| Formula | Space group | Method | Volume [A^3/atom] | experimental value |
|---|---|---|---|---|
| orthorhombic GaIr3Y3 | Cmcm, no. 63 | r2SCAN meta-GGA | 21 | - |
| hexagonal Cu3Cr2Sb4 | P63/mmc, no. 194 | r2SCAN meta-GGA | 18 | - |
| trigonal Ga7Ag12Mg2 | P-3, no. 147 | r2SCAN meta-GGA | 17 | - |
| tetragonal FeCuCl4 | P-42c, no. 112 | r2SCAN+U+rVV10 | 23 | - |
| La8YMg2 | C2/m | r2SCAN meta-GGA | 36 | - |
| hexagonal In3IrCa3Ge2 | P-62m, no. 189 | r2SCAN meta-GGA | 23 | - |
| orthorhombic CeI2O6F2 | Pna21, no. 33 | r2SCAN meta-GGA | 15 | volume = 14.69 Å³/atom (100 K, diffraction) |
| tetragonal NaK2HTe | P4/mmm, no. 123 | r2SCAN+rVV10 | 27 | - |
| monoclinic ordered Ba2.5Ca0.5Ga2 | C2/m, no. 12 | r2SCAN meta-GGA | 41 | - |
| NbMo3Ga2C2 | P3m1 | r2SCAN meta-GGA | 14 | - |
| Rb6Cu2O5 | Cm | r2SCAN meta-GGA | 22 | - |
| monoclinic CeTe2O6 | P21/c, no. 14 | r2SCAN meta-GGA | 15 | volume = 15.12 Å³/atom (diffraction) |
| monoclinic Ir4Sc7Y3 | C2/m, no. 12 | r2SCAN meta-GGA | 22 | - |
| monoclinic Bi3PS3 | P21/m, no. 11 | r2SCAN+rVV10 | 26 | - |
| Tm3Ni6Si2 | Im-3m | r2SCAN meta-GGA | 15 | - |
| monoclinic RbLiCu2(SO4)2(OH)·H2O | Cm, no. 8 | r2SCAN meta-GGA | 12 | - |
| rhombohedral Cs4GeSb2Cl12 | R-3m, no. 166 | r2SCAN+rVV10 | 31 | - |
| C14H11N3O2S | P-1 | r2SCAN+rVV10 | 10 | - |
| rhombohedral In4Pt2Ni | R-3m, no. 166 | r2SCAN meta-GGA | 20 | - |
| tetragonal AlZnTiZr | P4mm, no. 99 | r2SCAN meta-GGA | 17 | - |
| monoclinic MnCuP2S6 | C2, no. 5 | r2SCAN+rVV10 | 20 | - |
| BaNiPtGe2 | I-4m2 | r2SCAN meta-GGA | 21 | - |
| monoclinic IrSbAs | P21/c, no. 14 | r2SCAN meta-GGA | 20 | - |
| half-Heusler CoNbSb | - | r2SCAN meta-GGA | 18 | - |